Simulation summary

crystal; symmetry; case; theory; volume [Å³/atom]; experimental value
WS2 (tungsten disulphide); P6_3/mmc, no. 194; (0001)-plane biaxial strain: +1.2%; GFN1-xTB (tight binding); 17.4; unstrained WS2 (P63/mmc): volume = 17.68 Å³/atom (diffraction)